Computed values

Crystal  Symmetry  Case  Functional  Remark  Theoretical E$_{gap}$ [eV]  measured
aluminum monophosphide  #136  -1.5% biaxial strain parallel to (100)  HSE06 hybrid DFT  -  2.50  unstrained AlP (F-43m): band gap 2.45 eV (300 K, indirect absorption edge)
ZnCu$_2$Sc$_3$  #123  ε_[110] = +0.5%, uniaxial  r²SCAN+D3(BJ)-ATM  -  0.00  -
Ca3Ag2Zn  Cmmm  -  r2SCAN meta-GGA  -  0.00  -
ordered In0.6Ga0.2Al0.2N  R3m  +3% biaxial strain in the (10-10) plane, other dimensions held  GW (G₀W₀@HSE06)  -  0.87  -
SnTiO$_4$  #65  -  HSE06 hybrid DFT  -  3.38  -
AuRhCu2  P4/mmm  -  DFT-LDA  doubtful: it relaxed to a cell whose proportions differ from the given one's by over 8%  0.00  -
zinc-blende magnesium telluride  -  -  HSE06 hybrid DFT  -  3.26  band gap 3.4 eV (zincblende, direct, low temperature)
Na$_2$K$_3$RbAs$_2$  #156  -  DFT-LDA  doubtful: the gap is so narrow that the bands may be crossed or inverted  0.05  -
AlFe$_3$Ge$_2$  #65  -  HISS  -  0.00  -
CaSrBa$_2$O$_4$  #10  +1.8% [100]/[010] shear strain  HSE06 hybrid DFT  -  3.61  -
Pb$_3$GeS$_3$Se  #160  cell parameters taken from Pb$_3$SnS$_3$Se  HSE06 hybrid DFT  -  1.05  -
orthorhombic Ni2SrSiGe  Fmm2  -  HSE03  -  0.00  -
dihafnium sulfide  #194  -0.75% biaxial strain parallel to (0001)  DFT (PBEsol)  -  0.00  -
CuPdCa  #74  -  HSE12s  -  0.00  -
SnCdPb$_2$Se$_4$  #166  -  rSCAN  -  0.48  -
SnYZn$_2$N  #123  cell parameters taken from Mg$_2$YSnN  optB88-vdW  -  0.00  -
trilithium niobate  #139  -  r2SCAN meta-GGA  -  1.62  -
AlTi$_2$Si  #123  -  HSE06 hybrid DFT  -  0.00  -
Ga$_4$Co$_3$Fe  #123  -  rVV10  -  0.00  -
CrB-type VB  Cmcm  +1.2% biaxial strain in the (100) plane  DFT (PBEsol)  -  0.00  unstrained VB (Cmcm): band gap 0 eV (metallic, no gap)
Al$_4$N$_3$P  #6  +3% (001) biaxial strain, out-of-plane dimension fixed  TASK  -  1.77  -
Zn$_4$HgCdS$_4$Se$_2$  #8  -  DSH  -  2.26  -
Mg6In2N  Fm-3m  -  HSEsol+SOC  -  0.00  -
TiHfSe$_2$Te$_2$  #156  -  DFT-LDA  -  0.00  -
Sr$_4$AsP  #63  -  r2SCAN meta-GGA  -  0.00  -
magnesium carbodiimide  #194  -  DFT (PBEsol)  -  3.53  -
GaAgCsFrCl$_6$  #216  -  r2SCAN meta-GGA  -  1.54  -
PdMoNb  #129  -1% biaxial strain parallel to (001)  LAK  -  0.00  -
SrCa2As2  P-3m1  -  DD-RSH-CAM  -  2.37  -
InGa$_4$As$_4$Bi  #44  -  SCAN  -  0.00  -
CdZnS2  P-4m2  at 0.5 GPa  HSE06 hybrid DFT  -  2.59  -
Zn$_3$Sr$_2$BaO$_6$  #5  -  DD-r²SCANH  -  5.01  -